Ta2WMo2 (100) surface in C2/m, 19.6 Å thick by DFT-PBEsol -> WF 3.67 eV
matlockite-type BaFCl in P4/nmm by PET-MAD-S 1.6 (machine-learned potential) -> atomic volume 23.5 Å³ per atom [experimental value: volume 23.25 Å³/atom (diffraction)]
Cd2Zn3O5 in I-4m2, substitutional In impurity at the Zn site (InZn) (site 2 of 2), 6.67% In substitution by DFT-PBEsol -> unit-cell parameter a 3.352 angstrom, c-axis lattice parameter 24.11 angstrom, average distance from the dopant site to its 4 nearest neighbors 2.070 angstrom, per-atom volume change ΔV/V_0 1.441 %
rocksalt YN (001) surface in Fm-3m, 7.3 Å thick by DFT (LDA) -> electron affinity χ 3.26 eV
Ge5C in P-62m, substitutional As impurity at the C site (AsC), 16.7% As substitution by DFT-PBEsol (remark: doubtful) -> electronic DOS in a window of about ±0.4 eV centered on the Fermi energy 0.143 states/eV per atom
PbBrI in R3m by rev-vdW-DF2 -> unit-cell parameter a 4.502 angstrom, c-axis lattice parameter 20.14 angstrom, theoretical density 5.834 g/cm3, mean NN distance 3.126 angstrom, mean layer spacing 6.714 angstrom
HfGeO4 in Cmmm, (100) surface, 13.2 Å film by DFT-PBE -> mean NN distance 1.924 angstrom, film thickness t from the outermost nuclear positions 12.73 angstrom, shortest interatomic distance 1.801 angstrom
GaN, (110) film, about 8 Å thick, with In for the outermost Ga by WC -> E_vac − E_VBM 4.78 eV
Ag4GeCS6 in Cm by SevenNet-0 (machine-learned potential) (remark: doubtful: the cell and its end members may not have kept one structure) -> enthalpy of mixing ΔH_mix from the Cmc21 end members Ag2GeS3 and Ag2CS3 43.96 meV/atom
Sr2CuO4 in I4/mmm by SevenNet-l3i5 (machine-learned potential) -> atomic volume 13.6 Å³ per atom
fluorite-type CoSi2 (110) surface, 7.5 Å thick by SevenNet-l3i5 (machine-learned potential) -> surface energy per unit area 1.60 J m⁻²
beta-Si3N4, substitutional O impurity at the N site (ON) (site 2 of 2), 1 in every 24 substituted by PBE+D3(BJ) (remark: doubtful: it includes the strain energy of another functional's geometry) -> substitution energy E_sub 1.26 eV